DFT results

compound	space group	system	expt.	functional	result
Ti2VCu3	P3m1	at 4 GPa	-	LDA	lattice constant a 2.548 Å; lattice constant c 13.22 Å; density 7.532 g/cm³; mean distance to the nearest neighbour 2.531 Å; shortest distance from Ti to its first shell of neighbours 2.548 Å; longest distance from Ti to its first shell of neighbours 2.802 Å
Cd2 Mg1 O8 Zn5	P3m1, #156	-	-	PBEsol	lattice constant a 3.301 Å; lattice constant c 21.65 Å; density 5.723 g/cm³; mean distance to the nearest neighbour 1.999 Å
Nb1 O5 Ta1	P2/m, #10	-	-	PBEsol	lattice constant a 3.837 Å; lattice constant b 7.716 Å; lattice constant c 6.766 Å; density 6.097 g/cm³; mean distance to the nearest neighbour 1.927 Å; β of the conventional cell 105.8 °
ordered Ta0.5Nb0.5S2	P-6m2, #187	+1.6% (0001) biaxial strain	-	rVV10	lattice constant a 3.421 Å; lattice constant c 11.98 Å; density 5.497 g/cm³; mean distance to the nearest neighbour 2.516 Å; shortest distance from Ta to its first shell of neighbours 2.515 Å; longest distance from Ta to its first shell of neighbours 2.515 Å
NbZr2O6	I4/mmm	+1.2% biaxial strain in the (110) plane	-	PBEsol	lattice constant a 3.574 Å; lattice constant c 15.18 Å; density 6.362 g/cm³; mean distance to the nearest neighbour 2.181 Å; shortest distance from Zr to its first shell of neighbours 2.198 Å; longest distance from Zr to its first shell of neighbours 2.203 Å
14H-SiC	P3m1	+1% biaxial strain in the (0001) plane	unstrained SiC (P3m1): a = 3.08, c = 35.277 Å (diffraction); unstrained SiC (moissanite (hexagonal), P63mc): density = 3.2 g/cm³	PBE	lattice constant a 3.131 Å; lattice constant c 35.41 Å; density 3.100 g/cm³; mean distance to the nearest neighbour 1.904 Å; shortest distance from C to its first shell of neighbours 1.902 Å; longest distance from C to its first shell of neighbours 1.914 Å
H2 K1 O3 P1 S1	Cm, #8	+1% (010) biaxial strain	H2 K1 O3 P1 S1 (Cm): a = 6.549, b = 6.317, c = 5.894 Å (293 K, X-ray diffraction, on the paper's own axes)	PBEsol	lattice constant a 6.555 Å; lattice constant b 6.219 Å; lattice constant c 5.966 Å; density 2.202 g/cm³; mean distance to the nearest neighbour 1.508 Å; shortest distance from P to its first shell of neighbours 1.555 Å
As5 La3 Sc2	C2/m, #12	pressurized to 6 GPa	-	PBEsol	lattice constant a 13.29 Å; lattice constant b 4.048 Å; lattice constant c 9.928 Å; density 6.280 g/cm³; mean distance to the nearest neighbour 2.789 Å; mean distance from the As site to its 6 nearest neighbours 2.862 Å
Cu3 O4 Zr1	P2/m, #10	pressurized to 1.5 GPa	-	r2SCAN	lattice constant a 5.457 Å; lattice constant b 3.172 Å; lattice constant c 6.036 Å; density 5.730 g/cm³; mean distance to the nearest neighbour 1.887 Å; mean distance from the Zr site to its 6 nearest neighbours 2.092 Å
Hf1 Si8 Ta1 Ti2	Pm, #6	pressurized to 6 GPa	-	r2SCAN	lattice constant a 7.064 Å; lattice constant b 3.562 Å; lattice constant c 7.034 Å; density 6.588 g/cm³; mean distance to the nearest neighbour 2.485 Å; shortest distance from Ta to its first shell of neighbours 2.595 Å
Ge1 Pd1 Pt1 Si1	P2_1/m, #11	+1% (100) biaxial strain	-	r2SCAN	lattice constant a 5.610 Å; lattice constant b 3.642 Å; lattice constant c 6.203 Å; density 10.54 g/cm³; mean distance to the nearest neighbour 2.452 Å; shortest distance from Si to its first shell of neighbours 2.405 Å
CuAu-ordered In0.5Ga0.5Sb	-	-	-	PBEsol	lattice constant a 4.459 Å; lattice constant c 6.346 Å; density 5.635 g/cm³; mean distance to the nearest neighbour 2.706 Å